crystal  space group  functional  V/N [Å³ per atom]  measured
orthorhombic Sc₂BiSbO₈  Immm  DFT-PBEsol  12  -
triclinic NbO₂  P1̄  MACE-MPA-0 (machine-learned potential)  13  NbO2 (I41/a): volume = 11.69 Å³/atom (diffraction)
orthorhombic PdNi₂B  Cmcm  r2SCAN+rVV10  10  -
orthorhombic V₃N₅  Cmcm  MACE-MPA-0 (machine-learned potential)  10  -